zinc-blende manganese(II) selenide by HSE03 → largest on-site spin moment 4.551 Bohr magnetons
CaFe3O4 (calcium iron oxide) (Pm-3m) by r2SCAN → largest on-site spin moment 3.628 Bohr magnetons
PbReF6 (R-3) by LDA → largest on-site spin moment 2.272 Bohr magnetons
Ba3LaRuZnO8 (Amm2) by HLE16 → largest on-site spin moment 2.076 Bohr magnetons
VWO5 (vanadium tungsten oxide) (P1) by r2SCAN → largest on-site spin moment 0.931 Bohr magnetons
TbAgTe2 (terbium silver telluride) (P-421m), (001) surface, film thickness 9.4 Å by HSE06 (remark: not the ground state) → largest on-site spin moment 5.933 Bohr magnetons
Sr2CoTcO6 (strontium cobalt technetium oxide) (I4/m), (100) surface, film thickness 10.9 Å by HISS (remark: not the ground state) → largest on-site spin moment 2.957 Bohr magnetons
TiTaMnIr (F-43m) by PBEsol (remark: doubtful) → largest on-site spin moment 0.000 Bohr magnetons
yttrium nickelate (Pnma), (001) surface, film thickness 5.1 Å by r2SCAN → largest on-site spin moment 0.835 Bohr magnetons
AgCuF3 (silver copper fluoride) (Pnma), (100) surface, film thickness 8.3 Å by r2SCAN → largest on-site spin moment 0.777 Bohr magnetons
M'-lutetium orthotantalate, point defect Hf_Lu, 1 out of 4 by r2SCAN (remark: doubtful: differences from other cells or methods may come from unequal k-meshes, smearings or other settings) → largest on-site spin moment 0.415 Bohr magnetons
TiMnCoGe (F-43m), (110) surface, 6.1 Å film by rev-vdW-DF2 → largest on-site spin moment 2.568 Bohr magnetons
β-BiFeO3 (Pnma), (100) surface, 11.1 Å film by HSE06 (remark: not the ground state; doubtful: the result may have an error that comes from the set-up or the analysis) → largest on-site spin moment 4.181 Bohr magnetons
BaMo2F8 (barium molybdenum fluoride) (Immm), (010) surface, film thickness 4.2 Å by PBEsol (remark: not the ground state) → largest on-site spin moment 1.875 Bohr magnetons
CoPO4 (Pnma) by PBEsol (remark: not the ground state; doubtful: the moment doesn't fit the electron count, so bands are partly filled on this k-mesh) → largest on-site spin moment 2.862 Bohr magnetons [lab value: ordered moment 3.1 μB (for Co, neutron powder diffraction)]
MnSn4Te5 (manganese tin telluride) (I4), (110) surface, film thickness 13.8 Å by HSE06 (remark: not the ground state) → largest on-site spin moment 4.504 Bohr magnetons